Calculated properties

Compound & Space group & System & Method & Remark & Result & experimental value \\
\hline
FeCoGeAs & P21/c & - & r2SCAN & - & magnetic moment per atom 0.00 μ_B/atom & - \\
Zn$_2$ZrON$_2$ & No. 156 & (11$\bar{2}$0) slab & HSE06, with the vacuum from r2SCAN+rVV10 & - & HSE06-calculated ionization energy (IE) 4.20 eV; EA (HSE06, most stable surface) 2.04 eV & - \\
Y$_2$H$_3$S & No. 129 & - & r2SCAN+rVV10 & - & mean atomic volume 13.4 A^3/atom & - \\
Ti2Pd2In & P4/mbm & - & r2SCAN & - & heat of formation -0.54 eV per atom & - \\
ThCr2Si2-type SrCo$_2$Si$_2$ & No. 139 & (001) slab, alternative termination, non-spin-polarized & r2SCAN & - & surface formation energy 1.22 J/m² & - \\
NaLuO$_2$ & No. 166 & - & r2SCAN & - & mean atomic volume 13.1 A^3/atom & - \\
Si: the Si(001) surface with 1 B and 2 Si added, structure 954c66 & - & - & PBEsol & - & E − E$_{initial}$ -2.32 eV & - \\
NbOF$_3$ & No. 44 & - & HSE06+D3 & - & computed minimum vertical gap between the valence and conduction bands 5.86 eV; mass density 4.16 g/cm^3; energy above the lowest-energy combination of other phases 70 meV/atom & - \\
LiCe3N3Te2 & R3m & - & r2SCAN+rVV10 & - & mean atomic volume 20.0 A^3/atom & - \\
AuCu3-type NpPd$_3$ & - & - & r2SCAN & - & mean atomic volume 17.7 A^3/atom & volume = 16.84 Å³/atom (diffraction) \\
InSnF$_3$ & No. 129 & - & HSE06 & - & computed band gap 4.02 eV & - \\
L21 Ni$_2$TiGa & - & - & r2SCAN & - & computed band gap 0.00 eV & - \\
BaPb(OH)$_4$ & No. 3 & (100) slab & r2SCAN+rVV10 & perhaps lowered by a distortion & surface formation energy 0.25 J/m² & - \\
Y2TeS2 & C2/c & P on S's site & r2SCAN+rVV10, against HSE06's band edges & - & depth of the donor charge transition level from the CBM 1.51 eV; dopant acceptor ionisation energy (E$_a$ − E$_v$) 0.78 eV; trap depth of the deepest defect level, relative to the nearest band edge 0.78 eV & - \\
Sb in Ag at 370 °C and −1.5 GPa & - & - & PBEsol barriers and modes in the five-frequency model & positive pressure is hydrostatic tension & log10 of the solute diffusion coefficient in cm²/s -15.18 & - \\
BaTh3Au2 & P4/mmm & - & r2SCAN & - & heat of formation -0.49 eV per atom & - \\